[PBEsol] YNi2Si2 (No. 139): formation energy from the elements = -0.9 eV/atom
[SevenNet-0 (machine-learned potential)] hcp Cu, (0001) biaxial strain, ε = +1.6%: mean atomic volume = 12 A^3/atom; vs measured: unstrained Cu (Fm-3m): volume = 11.81 Å³/atom (diffraction)
[MACE-MPA-0+D3(BJ) (machine-learned potential)] InGaSeTe (No. 187): Hill shear modulus = 14.46 GPa, isotropic Young's modulus in the Voigt–Reuss–Hill (VRH) scheme = 37.02 GPa, elastic stiffness coefficient c11 = 54.97 GPa, elastic stiffness coefficient c12 = 20.71 GPa, elastic stiffness coefficient c13 = 13.66 GPa, elastic stiffness coefficient c33 = 48.08 GPa
[PET-OMAD-S (machine-learned potential)] GeSb2S4 (I-4m2): formation energy from the elements = -0.2 eV/atom
[revPBE] Zn3P2 (Ia-3): theoretical minimum direct energy gap = 0.443 eV; vs measured: Zn3P2 (P42/nmc): band gap = 1.5 eV
[LDA] GeSb2Te4 (No. 119), 1 GPa: mean atomic volume = 30 A^3/atom
[r²SCAN+D3(BJ)] cubic diamond (C), -1.5% axial strain along [110] at fixed cross-section: static relative permittivity = 6; vs measured: unstrained C (diamond, Fd-3m): static permittivity = 5.6 (at MHz)
[r2SCAN] AuCu5Sn4Bi2 (No. 8): shortest Au–X distance (X in the first shell) = 2.564 angstrom, d_max from Au to its first coordination shell = 3.048 angstrom
[LDA] ZrS2, sheet: IP = 6.5 eV
[PBE] MgZn7S8 (No. 156), (0001) biaxial strain, ε = +1%: strain perpendicular to the (0001) plane = -0.641 %
[r2SCAN] NiBr2 (P-3m1), started as octahedral (1T) (remark: doubtful: it includes the strain energy of another functional's geometry): ΔE (vs. P42/mnm phase) = -318.9 meV per atom
[PBEsol] ZrHfN2 (No. 123): electronic density of states near the Fermi level (within about 0.2 eV) = 0.299 states/eV per atom, average Fermi velocity = 10.45 10⁵ m/s, Hill shear modulus = 169.0 GPa, isotropic Young's modulus in the Voigt–Reuss–Hill (VRH) scheme = 422.2 GPa, elastic stiffness coefficient c11 = 502.3 GPa, elastic stiffness coefficient c12 = 238.5 GPa
[PBEsol+D3(BJ)] Bi2Se (No. 164), (0001) biaxial strain, ε = +1%: theoretical energy gap = 0.0 eV
[PBEsol] HfZrO4 (No. 7): hole effective mass (harmonic mean over directions) = 1.919 m_0
[r2SCAN] cubic perovskite CsPbF3, (001) biaxial strain, ε = +2%: theoretical minimum direct energy gap = 3.196 eV
[PET-MAD-S 1.6 (machine-learned potential)] GaAl2P3 (No. 44), in the GaAl2As3 lattice: lowest zone-center optical phonon frequency (negative if imaginary) = 120.6 cm-1
[PBEsol] Ni3GaC (Pm-3m): formation energy from the elements = -0.1 eV/atom
[PBE] PdCrO2 (No. 166), [0001], [1-100] shear strain component = +1.2% (remark: not the ground state; doubtful): electronic density of states near the Fermi level (within about 0.2 eV) = 0.327 states/eV per atom, spin polarization ratio near the Fermi energy = 20.47 %
[PET-OMat-S (machine-learned potential)] MnPt (P4/mmm), +2% biaxial strain in the (001) plane (remark: doubtful: it relaxed to a cell whose proportions differ from the given one's by over 8%): largest normal-mode wavenumber at the simulation cell's Brillouin-zone center = 219.7 cm-1, E_strain = 4.190 meV per atom, half-trace of the in-plane stress tensor (compression negative) = 2.039 GPa
[PET-OMat-S (machine-learned potential)] Ti4TaC5 (No. 166): elastic stiffness coefficient c44 = 184.6 GPa, ν (Hill average) = 0.222, longitudinal wave velocity of the polycrystalline aggregate = 8.455 km s⁻¹, transverse elastic wave velocity in the polycrystal = 5.053 km s⁻¹, elastic Debye temperature θ_D = 762.0 K
[r2SCAN] NaLuO2 (R-3m): mean atomic volume = 13 A^3/atom
[PET-MAD-S 1.6 (machine-learned potential)] NaHgP (P63mc): mean atomic volume = 25 A^3/atom
[Stillinger-Weber (force field)] WS2, sheet, +3.2% uniaxial strain in its plane, at right angles to a shortest lattice vector, other dimensions held: E_strain = 11.15 meV per atom, uniaxial stress as force per unit width (positive for tension) = 3.851 N/m
[PBEsol] CdI2-type VTe2 (remark: doubtful): average Fermi velocity = 3.207 10⁵ m/s